Calculated properties

Si4CGe3 (Pm), neutral Si vacancy (site 1 of 8), 32-atom cell, from the pure elements by DFT (PBE) -> E_f 1.52 eV
β-silicon nitride by PBE0@PBE -> calculated largest E_g near the Fermi energy 6.486 eV, calculated ε(lowest unoccupied) − ε(highest occupied) 6.486 eV [expt.: Si3N4 (amorphous): band gap = 5.0 eV (stoichiometric)]
ordered Hf0.25Ti0.75Si2 (C222), neutral Ti-on-Si antisite (Ti_Si) (next to 2 Hf, 9 Si and 3 Ti), supercell size: 36 atoms, reference: pure elements by PET-OMAD-S (machine-learned potential) -> E_f 0.98 eV
TiAl4 (C2/m), (001) surface, 10.2 Å film by DFT (PBE) -> E_vac − E_F 3.79 eV
ordered HfSe1.5Te0.5 (P3m1), As substitutional on Se (As_Se) (site 3 of 3), site fraction 1/12 by PBE+D3(BJ) -> substitution energy 1.82 eV
Laves phase Cu3Mg2Si(10-10) slab, t_film = 4.3 Å by AM05 (remark: doubtful) -> density of electronic states g(E) within roughly 0.2 eV on either side of the Fermi level 0.459 states/eV per atom
Al9Co7 (Pm-3m), neutral Co vacancy (V_Co) (site 2 of 3), 32-site supercell, μ_Co at the Co-rich limit by DFT (PBEsol) -> E_f 1.35 eV
WHf (Pm-3m) by DFT (PBEsol) -> cell volume per atom 18.0 Å^3/atom
CsCl-type ZnMn by DFT (PBE) -> unit cell dimension a 3.020 Å [expt.: a = 3.07 Å (diffraction)]
GaCo2As(001) slab (P2_1), t_film = 9.4 Å by DFT-LDA (remark: doubtful: it includes the strain energy of another functional's geometry) -> E_surf 1.55 J/m^2
NaSr2LaTi4O12 (P-42m), neutral Na-on-Ti antisite, 40-atom cell by DFT (PBE) -> net spin magnetic moment per cell 3 Bohr magnetons, max. atomic spin moment m_s 0.274 Bohr magnetons
VTi3O8 (Cmmm), neutral O vacancy (Vac_O) (site 2 of 3), 24-atom simulation cell by DFT (r2SCAN) -> net spin magnetic moment per cell 3.995 Bohr magnetons, max. atomic spin moment m_s 1.263 Bohr magnetons
ordered Hf0.25Ti0.75O2 (C222), neutral Ti interstitial (Ti_i), supercell size: 36 atoms, reference: pure elements by WC (remark: doubtful: it includes the strain energy of another functional's geometry) -> E_f -1.01 eV
Al2S3 (R-3c), (0001) surface, 8.2 Å film by DFT-LDA -> valence band maximum below the vacuum level 7.18 eV
ordered Si1.5Ge1.5N4 (C2) by PET-OMat-S+D3(BJ) (machine-learned potential) -> Voigt–Reuss–Hill shear modulus 126.9 GPa, aggregate Young's modulus Y (VRH) 320.2 GPa, highest phonon frequency at q = 0 for the cell used in the calculation 914.7 1/cm, formation energy referenced to the I-43d phases of Ge3N4 and Si3N4 1.499 meV/atom, Poisson's ratio (Hill) 0.262, theoretical Vickers hardness (H_v, empirical model) 19.16 GPa
α-germanium nitride, neutral Ge vacancy (V_Ge) (site 1 of 2), 28-atom simulation cell by DFT (PBEsol) -> average nearest-neighbor outward relaxation at the defect site 0.029 Å, largest host-atom relaxation distance 0.315 Å
ordered Sn0.75Ge0.25O (P2_1) by DFT-LDA -> calculated bandgap 1.38 eV
In3PAsSb (Cm) by PET-MAD-S 1.6 (machine-learned potential) -> bulk modulus B 54 GPa
Sn2ZrBa3O9 (P-3m1) by RPBE (remark: doubtful: it includes the strain energy of another functional's geometry) -> formation energy from the elements -2.33 eV/atom
zirconium silicate (Cmmm) by DFT (PBE) -> cell volume per atom 10.5 Å^3/atom [expt.: ZrSiO4 (I41/amd): volume = 10.94 Å³/atom (diffraction)]
Sr2OS(11-20) slab (R-3m), t_film = 5.9 Å by DFT (PBE) -> calculated minimum direct energy gap 1.470 eV
K2NiF4-type MnSr2O4(001) slab, t_film = 12.5 Å by DFT (r2SCAN) (remark: not the ground state) -> conduction band minimum below the vacuum level 3.75 eV
ordered CdTe0.25S0.25Se0.5 (Cm) by HSE06@PBE -> calculated bandgap 1.06 eV
ordered Ta0.5Nb1.5VC3 (C2/m) by DFT (PBEsol) -> density of electronic states g(E) within roughly 0.4 eV on either side of the Fermi level 0.424 states/eV per atom